Calculated properties

crystal  symmetry  case  theory  remark  result  experiment
anatase-type ZrO2  I41/amd, tetragonal  -  MACE-MPA-0 (machine-learned potential)  -  volume per atom 15 Å³ per atom  ZrO2 (P21/c): volume = 11.73 Å³/atom (298 K, diffraction)
ordered Sn0.25Si0.75  Pm, monoclinic  -  GFN1-xTB (tight binding)  without LO-TO splitting  ω_max(Γ) 502 cm⁻¹  -
Ta2O5  Pbam, orthorhombic  under biaxial strain of +2.4% in the (010) plane  DFT (PBE)  -  volume per atom 18 Å³ per atom  unstrained Ta2O5 (Pmmm): volume = 12.73 Å³/atom (diffraction)
MgZn5Se6  P3m1, trigonal  -  DFT-LDA  -  effective mass of electrons 0.11 m_0  -
diamond (C)  -  pressure: 6 GPa  GW (G₀W₀@PBE)  -  calculated lowest direct band-gap energy E_dir 7.397 eV  C (Fd-3m) at ambient pressure: smallest direct gap = 7.3 eV (ultraviolet reflectance with Kramers-Kronig analysis)
SbVS4  P63/mmc  spins alternating (0001) planes  PBE+D3(BJ)  -  net spin moment 0.0 μ_B/atom  -
InGa2N3  P63mc, hexagonal  -  PBEsol+D3  -  volume per atom 13 Å³ per atom  -
ordered In0.5Ga0.5P  P-4m2, tetragonal  -  DFT (PBEsol)  -  effective mass of electrons 0.08 m_0  In0.5Ga0.5P (alloy, F-43m): electron mass = 0.092 m_e (film, optically detected cyclotron resonance)
Mg3P2  Pn-3m, cubic  under biaxial strain of +1.5% in the (111) plane  r2SCAN meta-GGA  -  volume per atom 22 Å³ per atom  unstrained Mg3P2 (Pn-3m): volume = 20.75 Å³/atom (diffraction)
Mn2Fe4CdGe  R-3m  -  DFT (PBE)  -  formation energy 0.2 eV per atom  -
rock-salt HfN  Fm-3m  at 8 GPa  CHGNet 0.3.0 (machine-learned potential)  -  volume per atom 11 Å³ per atom  HfN (Fm-3m) at ambient pressure: volume = 11.53 Å³/atom (diffraction)
ZnSnN2  P3m1, trigonal  in the unit cell of MnSnN2  DFT-LDA  -  N(E) within ~0.2 eV of EF 0.142 states/eV per atom  -
LaNbSe6  -  sheet  DFT (PBEsol)  -  avg. NN distance rNN 2.611 Å; thickness excluding van der Waals radii 7.193 Å; a 3.661 Å; unit-cell parameter b 5.259 Å; avg. NN distance at the La site (8 neighbors) 3.017 Å  -
FeCoMnNi  Pmmm, orthorhombic  -  WC  -  N(E) within ~0.2 eV of EF 1.370 states/eV per atom; spin polarization near EF 37.85 %; largest atomic spin magnetic moment 1.620 μB  -
D03-ordered Fe3Al  -  pressure: 2.5 GPa  r2SCAN meta-GGA  doubtful  minimum optical phonon frequency ω_min at the Γ point (imaginary modes negative) 189.5 cm⁻¹  -
Co3Cu3Sn2  R-3m, rhombohedral  -  DFT (PBE)  -  density 9.095 g cm⁻³; avg. NN distance rNN 2.564 Å; a 4.243 Å; c-axis length 21.25 Å; avg. NN distance at the Co site (14 neighbors) 2.774 Å  -
La2GeBr2  -  sheet, +0.8% biaxial strain in its plane  r2SCAN meta-GGA  -  avg. NN distance rNN 3.096 Å; thickness excluding van der Waals radii 6.895 Å; min. Br–1NN distance 3.115 Å; longest Br bond length in the first coordination shell 3.115 Å  -
Ti  Im-3m  -  r2SCAN meta-GGA  -  N(E) within ~0.2 eV of EF 2.233 states/eV per atom; ⟨vF⟩ 3.003 10⁵ m/s  -
Rb2PbO3  Cmcm  -  DFT (PBEsol)  -  minimum optical phonon frequency ω_min at the Γ point (imaginary modes negative) -73.35 cm⁻¹  -
ZnAuAg2  Pmm2  -  LAK  doubtful  ⟨vF⟩ 10.97 10⁵ m/s  -
Al2GeSiO7  Cm, monoclinic  -  MACE-MPA-0 (machine-learned potential)  -  volume per atom 11 Å³ per atom  -
NbBr4  C2/m  +1.5% biaxial strain in the (100) plane  r²SCAN+D3(BJ)  -  volume per atom 29 Å³ per atom  unstrained NbBr4 (C2/m): volume = 28.93 Å³/atom (298 K, diffraction)
SnSi2  I4/mmm, tetragonal  -  r2SCAN meta-GGA  -  N(E) within ~0.2 eV of EF 0.448 states/eV per atom; ⟨vF⟩ 12.26 10⁵ m/s  -
Cu2InAlO4  R-3m  +3% uniaxial strain along [0001], other dimensions held  DFT (PBEsol)  doubtful  tension-positive uniaxial stress 12.73 GPa  -
Lu2LaAlO6  I4/m, tetragonal  -  PBE+rVV10L  -  calculated VBM–CBM gap 2.0 eV  -
ordered WSe1.5S0.5  -  sheet, -2% equibiaxial in-plane strain  GFN1-xTB (tight binding)  without LO-TO splitting  ω_max(Γ) 414 cm⁻¹  -
Ni2AgInSb  P3m1, trigonal  -  WC  -  N(E) within ~0.2 eV of EF 0.370 states/eV per atom  -
PbCdS2  P4/mmm  -  r2SCAN meta-GGA  -  N(E) within ~0.2 eV of EF 0.097 states/eV per atom  -
HfTi2N3  P-3m1, trigonal  -  SCAN  -  calculated VBM–CBM gap 0.0 eV  -
GdReO4Cl  P-1  -  PBE+U  -  a 6.386 Å; unit-cell parameter b 6.393 Å; c-axis length 7.026 Å  -
CoFe  Pm-3m, cubic  -  DFT (PBE)  -  volume per atom 12 Å³ per atom  volume = 11.66 Å³/atom (diffraction)
FeNiB2  I-4m2, tetragonal  -4.5% equibiaxial strain in (110), other strain components zero  DFT (PBEsol)  -  avg. NN distance rNN 1.863 Å; min. B–1NN distance 1.750 Å; longest B bond length in the first coordination shell 1.750 Å  -